DFT results

Task: estimate the DFT (PBEsol) result for TaIr3Al2 (P4/mmm) (at 10 GPa).
Answer: density of states N(E) averaged over approximately EF ± 0.2 eV 0.255 states/eV per atom

Q: What does evGW0@r2SCAN give for C4H5NO3 (P212121) (P = 3 GPa)?
A: The theoretical min. direct gap is 7.572 eV.

Task: estimate the DFT (r2SCAN) result for Ti4InN2S (P-6m2) (-2.4% biaxial strain in the (11-20) plane).
Answer: lattice strain Δd/d0 of the (11-20) planes 1.700 %

Q: What does DFT (LDA) give for S (I4/mmm) (at 2 GPa)?
A: The volume is 19.3 Å³ per atom.
Experiment gives S (Fddd) at ambient pressure a volume of 25.76 Å³/atom (298 K, diffraction).

Task: estimate the rSCAN result for a sheet of NbMoTe4.
Answer: density of states N(E) averaged over approximately EF ± 0.2 eV 0.387 states/eV per atom

Task: estimate the DFT (PBEsol) result for USn (P4/mmm).
Answer: density 13.14 g/cm³, average nearest-neighbor distance ⟨dNN⟩ 3.024 Å, unit-cell parameter a 3.024 Å, cell length c 4.931 Å and mean Sn-site bond distance (CN = 12) 3.184 Å

Q: What does hybrid DFT (HSE06) give for BiTe (Fm-3m) (biaxial ε∥ = -0.75%, (001) plane)?
A: The density of states N(E) averaged over approximately EF ± 0.2 eV is 0.728 states/eV per atom and the average band velocity magnitude at EF is 12.99 10⁵ m/s.

Task: estimate the PET-OMat-S (machine-learned potential) result for Y3ZrAs4 (Cmmm).
Answer: volume 23.4 Å³ per atom

Q: What does BEEF-vdW give for MgCdO2 (Pmmn)?
A: The volume is 11.9 Å³ per atom.

Q: What does DFT (PBEsol) give for TaW2Mo5 (I4/mmm)?
A: The density of states N(E) averaged over approximately EF ± 0.4 eV is 0.487 states/eV per atom.

Task: estimate the r2SCAN+D3(BJ) result for GePBr (P63mc).
Answer: unit-cell parameter a 3.615 Å, cell length c 12.31 Å, density 4.375 g/cm³, average nearest-neighbor distance ⟨dNN⟩ 2.515 Å, shortest P–neighbor distance in the first coordination shell 2.340 Å and distance from phosphorus to the furthest atom in its first coordination sphere 2.340 Å

Task: estimate the r2SCAN-L result for Be2STe (Pmc21).
Answer: volume 18.2 Å³ per atom

Task: estimate the GW (G0W0 from HSE06) result for Mo2SSe2Te (P3m1).
Answer: theoretical min. direct gap 1.171 eV

Q: What does hybrid DFT (HSE06) give for NaAlS2 (I-42d) (constrained to the AgAlS2 lattice)?
A: The theoretical band-gap energy is 4.98 eV.

Task: estimate the hybrid DFT (HSE06) result for Ag2O (Imma).
Answer: theoretical min. direct gap 1.814 eV
In experiments on Ag2O (Pn-3m), the band gap is 1.2 eV (approximate value).

Q: What does DFT (PBEsol) give for Au4Ga3Sb (I4/mmm)?
A: The volume is 19.8 Å³ per atom.

Q: What does DFT (r2SCAN) give for TiW2AlC2 (P63/mmc) (biaxial ε∥ = +3%, (0001) plane)?
A: The density of states N(E) averaged over approximately EF ± 0.4 eV is 0.436 states/eV per atom, the strain energy is 30.95 meV per atom and the ⟨σ∥⟩ (tension positive) is 12.82 GPa.

Task: estimate the HISS+SOC result for CSe2 (P42/mnm) (relaxed from P41212) (remark: doubtful: it includes the strain energy of another functional's geometry).
Answer: energy relative to the P42/mnm phase -3.75 meV per atom

Q: What does LMBJ give for C6HCl2N3O6 (C2) (P = 1.5 GPa)?
A: The theoretical band-gap energy is 3.28 eV.

Task: estimate the r2SCAN+D3(BJ) result for C4H7I2NS2 (Cc) (P = 10 GPa).
Answer: distance from iodine to the furthest atom in its first coordination sphere 2.890 Å and (V − V0)/V0 -27.26 %

Task: estimate the DFT (PBEsol) result for SrPdSb (P63/mmc).
Answer: elastic constant C33 58.84 GPa, elastic constant C44 25.65 GPa, ν_VRH 0.328, polycrystalline longitudinal sound velocity 3.717 km/s, polycrystalline transverse sound velocity 1.879 km/s and Debye temperature ΘD from the average sound velocity 210.6 K

Task: estimate the r2SCAN+rVV10 result for Zr3SSe2Te3 (P3m1) (constrained to the Pt3SSe2Te3 lattice).
Answer: density of states N(E) averaged over approximately EF ± 0.2 eV 0.218 states/eV per atom

Q: What does DFT (r2SCAN) give for Al2SbP (I-42d)?
A: The median photon energy of the optical transitions is 4.483 eV.

Q: What does PET-OMat-S (machine-learned potential) give for MgZn5S4Se2 (P3m1) (P = 4 GPa)?
A: The volume is 20.6 Å³ per atom.